According to PET-MAD-S 1.6 (machine-learned potential), In2AlNAs2 (P3m1) has a Hill-averaged shear modulus G$_{H}$ of 34.31 GPa, an aggregate Young's modulus Y (VRH) of 89.43 GPa, a single-crystal elastic constant C11 of 124.3 GPa, a single-crystal elastic constant C12 of 48.93 GPa, a single-crystal elastic constant C13 of 44.79 GPa and a single-crystal elastic constant C33 of 159.1 GPa. According to HSE06, yttrium scandium gold oxide (YScAu$_{2}$O$_{6}$) (P2/m) has a calculated min. direct gap of 1.903 eV. At the HSE06 level, Ta6MoRh (Cmmm) (on the lattice of V6MoRh) shows a near-Fermi-level density of states (DOS, window half-width ≈ 0.2 eV) of 0.382 states/eV per atom. At the BLYP+D3 level, calcium strontium germanide (CaSrGe) (F$\bar{4}$3m) shows a calculated min. direct gap of 1.046 eV. At the r²SCAN+D3(BJ) level, aluminum trichloride (R$\bar{3}$) (at 1.5 GPa) shows a volume of 20.8 Å^3/atom. When AlCl3 (C2/m) at ambient pressure is measured, the volume is 22.09 Å³/atom (diffraction). According to HSE06, TiNbNi (Fmmm) has a calculated bandgap of 0.00 eV. According to rVV10, CaClI (C2/m) (+3% uniaxial strain along [001]) has a volume of 34.6 Å^3/atom. At the r²SCAN level, nickel monoxide (P4$_{2}$/mmc) shows a lowest zone-centre optic mode frequency (negative when imaginary) of 219.8 1/cm. According to r²SCAN, V$_{2}$Cr$_{3}$ intermetallic (I4/mmm) (+1% biaxial strain in the (110) plane, other dimensions held) has a near-Fermi-level density of states (DOS, window half-width ≈ 0.2 eV) of 0.667 states/eV per atom, a strain energy of 3.980 meV/atom and a mean biaxial stress (tension positive) of 5.121 GPa. At the r²SCAN level, V$_{6}$Cu$_{3}$Ag intermetallic (Amm2) shows a formation enthalpy of 0.08 eV/atom. At the r²SCAN+rVV10 level, Hf3ZrPd2 (P4mm) shows a volume of 19.2 Å^3/atom. At the optB88-vdW level, Pt$_{2}$CoAl$_{3}$ intermetallic (P4/mmm) shows a formation enthalpy of -0.84 eV/atom. At the HSE06 level, potassium thallium iodide (KTlI$_{2}$) (R3m) shows a formation enthalpy of -1.23 eV/atom. According to optB86b-vdW, InB4PSbAs3 (P1) (remark: doubtful: it includes the strain energy of another functional's geometry) has an E$_{mix}$ (ref. InB$_{4}$PSb$_{4}$ and InB$_{4}$PAs$_{4}$, both I$\bar{4}$) of 18.02 meV/atom. At the r²SCAN level, YScCuNi intermetallic (F$\bar{4}$3m) shows an e-ph coupling constant of 0.557 and an electronic mean free path at T = 300 K of 3.973 nm. According to PBEsol, Hf2V3Ag (R-3m) has a near-Fermi-level density of states (DOS, window half-width ≈ 0.2 eV) of 1.081 states/eV per atom, a Hill-averaged shear modulus G$_{H}$ of 72.89 GPa, an aggregate Young's modulus Y (VRH) of 190.1 GPa, a single-crystal elastic constant C11 of 246.8 GPa, a single-crystal elastic constant C12 of 124.3 GPa and a single-crystal elastic constant C13 of 105.0 GPa.